Q: What does LDA+SOC give for vacancy-ordered double perovskite PtCs₂Br₆?
A: The calculated VBM–CBM gap is 1.16 eV.
In the lab, PtCs2Br6 (Fm-3m) shows an optical gap of 1.88 eV (powder).

Task: estimate the GGA-PBEsol result for t-HfO₂ (-1% (110) biaxial strain) (remark: without LO-TO splitting).
Answer: highest optical phonon frequency at Γ 681 1/cm
Experiment gives unstrained HfO2 (monoclinic, P21/c) a highest zone-centre phonon of 774 cm⁻¹ (highest Raman-active mode, Raman spectroscopy).

Task: estimate the SCAN result for BaO₂ (Pnma).
Answer: calculated minimum direct band gap 4.171 eV

Task: estimate the PET-OMAD-S (machine-learned potential) result for Ga4P3As (R3m).
Answer: mean atomic volume 20.7 Å3/atom